First-principles data

an optimally tuned hybrid (PBE-based, with a spin-orbit correction) predicts that RbGaO2 in I-42d has a computed energy difference ΔE_g between the smallest direct and fundamental band gaps using the optimally tuned (OT) hybrid of 0.03 eV.
DFT-r2SCAN gives RbLaO2 in P63/mmc a self-trapping energy of the hole polaron of 0.46 eV and a depth of the hole polaron level of 1.29 eV.
r²SCAN+rVV10 predicts that TlSbO₃ in P3̄1m has a cell volume per atom of 22.8 Å³/atom. As measured, TlSbO3 (P6322) has a volume of 17.40 Å³/atom (diffraction).
r²SCAN+rVV10 predicts that Tl2CdCl4 in C2/c has a ΔE_f of -1.30 eV per atom.
DFT-HSE06 gives SrMg₂H₆ in P4/mmm a computed E_g (direct) of 3.78 eV.
DFT-r2SCAN gives TmPdIn in P6̄2m a cell volume per atom of 21.0 Å³/atom.
r²SCAN+rVV10 gives GeAs2Te4 in R-3m a ΔE_f of 0.00 eV per atom.
DFT-r2SCAN predicts that Rh3TeS in R3 has a net magnetization of 0.00 μB per atom.